Computed values

PtNiGa2 (space group P4/mmm)
functional: DFT-LDA
DOS near E_F (about ±0.2 eV): 0.445 states/eV per atom
⟨v_F⟩: 6.310 10⁵ m/s

cobalt nickel silicide (CoNiSi₄) (space group #12), (100) surface, 18.6 Å film
functional: DFT (PBE)
mean distance to the closest neighbouring atom: 2.304 angstrom
z_max − z_min of the slab's atomic positions: 16.91 angstrom
smallest interatomic separation: 2.276 angstrom

tungsten molybdenum silicide (WMoSi₂) (space group #187), neutral Si antisite on the W site, 36-atom cell, from the pure elements
functional: PET-OMat-S (machine-learned potential)
defect formation enthalpy ΔH_f: 2.18 eV

Mn-Fe-Ni compound MnFeNi₆ (space group #123), Li incorporated on the Ni sublattice (next to 4 Mn and 8 Ni), under -2% of biaxial strain in the (001) plane, 16.7% Li
functional: vdW-DF
DOS near E_F (about ±0.4 eV): 0.842 states/eV per atom
spin polarisation in the vicinity of the Fermi level: -39.53 %
net magnetic moment of the simulation cell (spin only): 9.237 μB
maximum local spin moment: 3.570 μB

AlInB₄N₆ (space group #8), neutral B vacancy defect (site 4 of 4), 36-atom cell
functional: DFT (PBEsol)
mean outward displacement of first-shell atoms from the defect site: 0.262 angstrom
largest host-atom relaxation distance: 0.318 angstrom

In₄Sb₃P (space group #215)
functional: DFT (PBE)
Voigt–Reuss–Hill shear modulus: 20.20 GPa
VRH-averaged elastic modulus E: 51.99 GPa
ω_max(Γ) of the simulation cell: 257.7 1/cm
mixing energy relative to InSb and InP in the F-43m structure: 34.63 meV atom⁻¹
Voigt-Reuss-Hill Poisson ratio ν_VRH: 0.287
empirically predicted hardness H_V: 3.050 GPa

NiAs-type CuSn (space group #194), neutral Sn vacancy defect, 32-atom cell
functional: DFT-LDA
DOS near E_F (about ±0.4 eV): 0.353 states/eV per atom

TiPN₃ (space group #38)
functional: r2SCAN meta-GGA
Voigt–Reuss–Hill shear modulus: 65.93 GPa
VRH-averaged elastic modulus E: 177.3 GPa
Voigt-Reuss-Hill Poisson ratio ν_VRH: 0.344
v_L (polycrystal): 9.392 km/s
polycrystalline transverse sound velocity: 4.574 km/s
Debye temperature from elastic constants: 655.1 K

GaAlN2 (space group Cm), neutral Ga vacancy (site 2 of 3), 24-atom cell
functional: TPSS
remark: doubtful
net magnetic moment of the simulation cell (spin only): 3 μB

hafnium zirconium carbide (Hf₂ZrC₃) (space group #164), neutral Zr vacancy defect, 24-atom cell
functional: DFT (PBEsol)
DOS near E_F (about ±0.4 eV): 0.300 states/eV per atom

TaW2MoN4 (space group Amm2)
functional: WC
DOS near E_F (about ±0.4 eV): 0.432 states/eV per atom

rutile TiO2 (space group P42/mnm), (100) surface, 11.5 Å film
functional: rSCAN
theoretical minimum direct band gap: 2.474 eV
experimental value: bulk TiO2 (rutile, P42/mnm): smallest direct gap = 3.2 eV

titanium cadmium aluminum carbide (Ti₄CdAlC₂) (space group #187)
functional: DFT (PBEsol)
length of lattice vector a: 3.049 angstrom
c-axis lattice parameter: 13.99 angstrom
calculated density: 5.233 g/cm3
mean distance to the closest neighbouring atom: 2.305 angstrom
smallest interatomic separation: 2.085 angstrom

ZrCuSn2 (space group P4/nmm)
functional: PET-OMat-S (machine-learned potential)
atomic volume: 20.4 Å^3/atom

zirconium titanium nitride (ZrTiN₂) (space group #65), neutral N vacancy defect (site 2 of 4), 32-atom cell
functional: r2SCAN meta-GGA
DOS near E_F (about ±0.4 eV): 0.391 states/eV per atom

iron nickel boride (FeNiB₂) (space group #31)
functional: DFT (PBE)
atomic volume: 7.9 Å^3/atom

lead tin titanium oxide (Pb₂SnTiO₆) (space group #87), (100) surface, 8.5 Å film
functional: DFT (PBE)
γ_surf: 0.80 J m⁻²

boron nitride (space group #42), freestanding sheet, 1 layer
functional: rSCAN
theoretical minimum direct band gap: 5.302 eV
experimental value: BN (hexagonal (h-BN), P63/mmc): smallest direct gap = 6.45 eV (film, doped, 300 K, photocurrent excitation spectroscopy)

Al5InN6 (space group C2/m)
functional: r2SCAN meta-GGA
theoretical minimum direct band gap: 4.126 eV

HfS2 (space group P63mc), sheet, 2 layers
functional: PBE+D3(BJ)
mean distance to the closest neighbouring atom: 2.544 angstrom
z_max − z_min of the atomic positions: 8.788 angstrom
avg. interlayer spacing: 5.870 angstrom

ThHfSi₂O₈(100) slab (space group #119), 3.4 Å film
functional: HSE06 hybrid DFT
electron affinity (EA): 2.82 eV

B2 nickel monoaluminide(110) slab (space group #221), 22.3 Å film
functional: EAM (force field)
γ_surf: 1.89 J m⁻²

manganese germanide (Mn₃Ge) (space group #221), Si incorporated on the Ge sublattice, 25% Si
functional: DFT (PBE)
DOS near E_F (about ±0.4 eV): 1.047 states/eV per atom
spin polarisation in the vicinity of the Fermi level: 50.50 %
net magnetic moment of the simulation cell (spin only): 19.85 μB
maximum local spin moment: 1.638 μB

Ni₃Cu₃SeS₅ (space group #156)
functional: DFT (PBE)
theoretical band-gap energy: 0.00 eV

wurtzite BP (space group P63mc), neutral Cu interstitial, 36-atom cell, B-rich
functional: DFT (PBEsol)
remark: doubtful: it includes the strain energy of another functional's geometry
defect formation enthalpy ΔH_f: 4.73 eV

M'-YTaO4 (space group P2/c), neutral Ta interstitial, 24-atom cell, from the pure elements
functional: DFT (PBEsol)
defect formation enthalpy ΔH_f: 4.37 eV

chromium antimonide, (10-10)-oriented film, about 10 Å thick, with Ge for the outermost Sb
functional: DFT (PBEsol)
theoretical band-gap energy: 0.00 eV

Nb₂TaCN₂ (space group #5), B incorporated on the C sublattice, under +2.4% of biaxial strain in the (100) plane (on the ordered crystal's own axes), 1 in 4
functional: DFT-LDA
DOS near E_F (about ±0.4 eV): 0.469 states/eV per atom

Pd-Au compound PdAu (space group #129), (100) surface, 4.3 Å film
functional: DFT (PBE)
theoretical band-gap energy: 0.00 eV

Zr2Se3S (space group P21)
functional: HSE06 hybrid DFT
remark: doubtful: it includes the strain energy of another functional's geometry
mixing energy relative to ZrS₂ and ZrSe₂ in the P21/c structure: 16.46 meV atom⁻¹

silicon-II, neutral O at an interstitial site, 32-atom cell, from the pure elements
functional: MACE-MPA-0 (machine-learned potential)
defect formation enthalpy ΔH_f: -1.64 eV

yttrium lutetium scandium oxide (YLuSc₂O₆) (space group #146)
functional: DFT-LDA
m_e*: 1.45 m₀